Calculated properties

compound & symmetry & case & lab value & method & remark & highest phonon wavenumber at q = 0 (without LO–TO splitting) [cm-1] \\
\hline
VTaNbC3 & Imm2 & - & - & PET-OMat-S (machine-learned potential) & without LO-TO splitting & 678 \\
InGa$_{2}$BAs$_{4}$ & #160 & -1.6% biaxial strain parallel to (0001) & - & DFT-PBEsol & without LO-TO splitting & 615 \\
CdZn3O4 & P-4m2 & - & - & r2SCAN+D4 & without LO-TO splitting & 545 \\
AgHg$_{2}$AlTe$_{4}$ & #121 & external pressure of 1.5 GPa & - & HSEsol & without LO-TO splitting & 320 \\
SiGe & P-6m2 & +1.2% shear strain between [0001] and [11-20] & Si0.5Ge0.5 (diamond-type random alloy, Fd-3m): highest zone-centre phonon 490 cm⁻¹ (film, 300 K, Raman scattering) & DFT-HSE06 & without LO-TO splitting & 475 \\
rhombohedral graphite (carbon) & - & - & C (diamond, Fd-3m): highest zone-centre phonon 1332 cm⁻¹ (single crystal, T2g, Raman) & DFT (LDA) & without LO-TO splitting & 1592 \\
YRhAuAg & #47 & - & - & DFT-HSE06 & without LO-TO splitting & 189 \\
PdPtAgGa & #139 & - & - & DFT-PBEsol & without LO-TO splitting & 229 \\